Calculated properties

r2SCAN+rVV10 predicts that KGaTe2 (I-42d) has a volume of 35.1 Å³/atom.

r2SCAN gives CoNi₂Si₆ (P3̄m1, No. 164) a volume of 12.7 Å³/atom.

r2SCAN gives Co₃NiPt₅ (I4mm, No. 107) a volume of 13.5 Å³/atom.

r2SCAN+rVV10 gives NiGa₂Se₄ (P3̄m1, No. 164) a volume of 22.5 Å³/atom.

r2SCAN+rVV10 predicts that ScRuCuTe (F4̄3m, No. 216) has a volume of 16.4 Å³/atom.

r2SCAN+rVV10 gives LiBaSb (P63/mmc) a volume of 31.6 Å³/atom. In experiments on it, the volume is 31.22 Å³/atom (293 K, diffraction).

r2SCAN gives Ta5Mo2C5 (I4/mmm) a volume of 12.0 Å³/atom.

r2SCAN predicts that La₈In (I4/mmm, No. 139) has a volume of 35.7 Å³/atom.

HSE06+D3 gives CuAlPI (R3m, No. 160) a volume of 22.7 Å³/atom.

PBEsol predicts that NbNi₆Si (Pm3̄m, No. 221) has a volume of 11.2 Å³/atom.

r2SCAN+U predicts that NaLi4CuCo3Si3O12 (Pc) has a volume of 10.7 Å³/atom.

r2SCAN gives Li₈Al₈TiO₁₈ (C2/m, No. 12) a volume of 8.4 Å³/atom.